First-principles data

Calculations on Mg$_{3}$BN$_{3}$ (P4/mmm, no. 123) (ε$_{biax}$ = +1.5% in the (001) plane) with HSE06 (remark: without LO-TO splitting) yield a highest Γ-point phonon frequency of 1785 cm⁻¹.
With PBEsol, we obtain for L12 Ag$_{3}$In (under uniaxial strain of -1% in the [111] direction) (remark: doubtful: the k-mesh, or the interpolation on it, may be too coarse; without LO-TO splitting) a highest Γ-point phonon frequency of 159 cm⁻¹.
Calculations on ZrSiO$_{4}$ (I$\bar{4}$m2, no. 119) with PBEsol (remark: without LO-TO splitting) yield a highest Γ-point phonon frequency of 777 cm⁻¹. Experiment gives ZrSiO4 (zircon, tetragonal, I41/amd) a highest zone-centre phonon of 1008 cm⁻¹ (Raman spectroscopy).
Calculations on ScPt$_{2}$Ag (P4/mmm, no. 123) with PBEsol (remark: without LO-TO splitting) yield a highest Γ-point phonon frequency of 254 cm⁻¹.
With MACE-MPA-0 (machine-learned potential), we obtain for Ta$_{2}$VCo$_{2}$Ru (C2/m, no. 12) (remark: without LO-TO splitting) a highest Γ-point phonon frequency of 295 cm⁻¹.
With r2SCAN+D3(BJ), we obtain for CaAgSeCl (R$\bar{3}$m, no. 166) (ε$_{biax}$ = +1.5% in the (0001) plane) (remark: without LO-TO splitting) a highest Γ-point phonon frequency of 252 cm⁻¹.
Calculations on TiMoSi$_{3}$C$_{5}$ (P3m1, no. 156) with PET-OMat-S (machine-learned potential) (remark: without LO-TO splitting) yield a highest Γ-point phonon frequency of 803 cm⁻¹.
Calculations on TlIn$_{3}$H$_{4}$Se$_{4}$ (P1, no. 1) with HSE06+D3(BJ) (remark: without LO-TO splitting) yield a highest Γ-point phonon frequency of 4288 cm⁻¹.
With PET-OMAD-S (machine-learned potential), we obtain for AuSbSn (P4/nmm, no. 129) (remark: doubtful: it relaxed to a cell whose proportions differ from the given one's by over 8%; without LO-TO splitting) a highest Γ-point phonon frequency of 133 cm⁻¹.
With PET-OMAD-S (machine-learned potential), we obtain for Ge$_{7}$S$_{3}$Se$_{4}$ (R3m, no. 160) (remark: without LO-TO splitting) a highest Γ-point phonon frequency of 260 cm⁻¹.
With vdW-DF3-opt2, we obtain for Ba2SrAs2O8 (R-3m) (remark: without LO-TO splitting) a highest Γ-point phonon frequency of 839 cm⁻¹.
With PBEsol, we obtain for LaPtCu$_{4}$ (P$\bar{6}$m2, no. 187) (remark: without LO-TO splitting) a highest Γ-point phonon frequency of 243 cm⁻¹.
Calculations on Cd$_{2}$Hg$_{2}$ZnS$_{5}$ (R3m, no. 160) (ε$_{biax}$ = +0.75% in the (0001) plane) with r2SCAN (remark: without LO-TO splitting) yield a highest Γ-point phonon frequency of 320 cm⁻¹.
Calculations on Ca$_{2}$SnGeSe$_{4}$ (P2/m, no. 10) with r2SCAN (remark: without LO-TO splitting) yield a highest Γ-point phonon frequency of 220 cm⁻¹.
With r2SCAN, we obtain for MgNb$_{2}$Ni$_{3}$ (P4/mmm, no. 123) (ε$_{biax}$ = +0.8% in the (001) plane) (remark: without LO-TO splitting) a highest Γ-point phonon frequency of 291 cm⁻¹.
Calculations on V3Zn (P4/mmm) with AM05 (remark: without LO-TO splitting) yield a highest Γ-point phonon frequency of 313 cm⁻¹.
Calculations on 2H-WSe2 (P63/mmc) (+1.2% shear strain between [11-20] and [1-100]) with PET-OMAD-S+D3(BJ) (machine-learned potential) (remark: without LO-TO splitting) yield a highest Γ-point phonon frequency of 313 cm⁻¹. As measured, unstrained WSe2 (P63/mmc) has a highest zone-centre phonon of 310 cm⁻¹ (resonant Raman scattering).
Calculations on CdIn2GeN4 (I-42m) with PET-OMat-S (machine-learned potential) (remark: without LO-TO splitting) yield a highest Γ-point phonon frequency of 661 cm⁻¹.
Calculations on TaPt (P4/nmm) with LDA (remark: without LO-TO splitting) yield a highest Γ-point phonon frequency of 183 cm⁻¹.
Calculations on Sc$_{3}$Bi$_{2}$S (Immm, no. 71) with LDA (remark: without LO-TO splitting) yield a highest Γ-point phonon frequency of 307 cm⁻¹.
Calculations on In$_{6}$P$_{3}$AsSb$_{2}$ (P3m1, no. 156) (under uniaxial strain of -0.5% in the [1$\bar{1}$00] direction) with r2SCAN (remark: without LO-TO splitting) yield a highest Γ-point phonon frequency of 318 cm⁻¹.
Calculations on MgAl$_{2}$TiO$_{6}$ (R$\bar{3}$, no. 148) with rigid-ion Morse (force field) (remark: without LO-TO splitting) yield a highest Γ-point phonon frequency of 825 cm⁻¹.
Calculations on Cs$_{2}$TlCl$_{3}$ (Immm, no. 71) (ε$_{biax}$ = +0.75% in the (001) plane) with HSE06 (remark: without LO-TO splitting) yield a highest Γ-point phonon frequency of 121 cm⁻¹.
Calculations on HfNiAl5 (P4/mmm) with PET-OMat-S (machine-learned potential) (remark: without LO-TO splitting) yield a highest Γ-point phonon frequency of 362 cm⁻¹.
Calculations on TiRh$_{5}$ (Cmmm, no. 65) (under uniaxial strain of -2% in the [001] direction) with PBEsol (remark: without LO-TO splitting) yield a highest Γ-point phonon frequency of 261 cm⁻¹.
With PET-OMAD-S (machine-learned potential), we obtain for In$_{3}$Al$_{2}$P$_{4}$N (Imm2, no. 44) (remark: without LO-TO splitting) a highest Γ-point phonon frequency of 469 cm⁻¹.
With r2SCAN+D3(BJ)-ATM, we obtain for cubic K$_{2}$LiAlH$_{6}$ (ε$_{biax}$ = -0.8% in the (001) plane) (remark: without LO-TO splitting) a highest Γ-point phonon frequency of 1546 cm⁻¹.
With HSE06+D3, we obtain for AlPSnS (P3m1, no. 156) (remark: without LO-TO splitting) a highest Γ-point phonon frequency of 401 cm⁻¹.
Calculations on Si$_{3}$C (P$\bar{3}$m1, no. 164) with PBEsol (remark: without LO-TO splitting) yield a highest Γ-point phonon frequency of 734 cm⁻¹.
With MACE-MPA-0 (machine-learned potential), we obtain for HfSe2 (Pca21) (remark: without LO-TO splitting) a highest Γ-point phonon frequency of 188 cm⁻¹.
With r2SCAN+D3(BJ), we obtain for trigonal Se (P3$_{1}$21, no. 152) (remark: without LO-TO splitting) a highest Γ-point phonon frequency of 234 cm⁻¹. Experimentally, Se (P3121) has a highest zone-centre phonon of 237 cm⁻¹ (trigonal, A1 mode, Raman scattering).
Calculations on HfZrSnS$_{6}$ (P312, no. 149) with rVV10 (remark: without LO-TO splitting) yield a highest Γ-point phonon frequency of 317 cm⁻¹.